First-principles data

| Compound | Symmetry | Case | Functional | Calculated band gap [eV] | measured |
|---|---|---|---|---|---|
| Ba3Ga2 | - | (110)-oriented film, ≈12 Å thick, Ba → Ca substitution at the outermost Ba sites | HSE06 | 0.00 | - |
| Sc2Se | - | (100)-oriented film, ≈7 Å thick, Sc → Lu substitution at the outermost Sc sites | PBEsol | 0.00 | - |
| NbIrCo | P6_3/mmc, #194 | (11-20) facet, 8.4 Å slab | MS-PBEl | 0.00 | - |
| Ca2MgPAs | Cmc2_1, #36 | - | r²SCAN | 1.69 | - |
| Nb2Ni7 | C2/m, #12 | (001) facet, 11.7 Å slab | HSE06 | 0.00 | - |
| TiWNi2Si2 | P2_1/m, #11 | (010) facet, 5.4 Å slab | HSE06 | 0.00 | - |
| Fe3AlGe | R-3m | (10-11) surface, 8.4 Å film | HSE06 | 0.00 | - |
| ZrNi2In5 | I4/mmm, #139 | (100) facet, 4.3 Å slab | PBEsol | 0.00 | - |
| LaRhGa | P4/nmm, #129 | (100) facet, 10.7 Å slab | HSE12s | 0.00 | - |
| Sr5Mg | R32, #155 | - | PBEsol | 0.00 | - |
| CdHg4SSe4 | Imm2 | (010) surface, 8.6 Å film | HSE12s | 1.44 | - |
| WC-type MoP | - | - | SCAN | 0.00 | band gap = 0 eV (a metal, no gap) |